First-principles data

When NiTiO3 (R-3) is measured, the ordered moment is 2.25 μB (powder, for Ni, neutron diffraction). Within HSE06, ilmenite NiTiO₃ [R-3, no. 148] (remark: not the ground state) is found to have a largest local spin magnetic moment μ_spin of 1.740 μ_B.

Within HSEsol, Ca₄Al₃CoO₁₀ [C2, no. 5] is found to have a largest local spin magnetic moment μ_spin of 1.807 μ_B.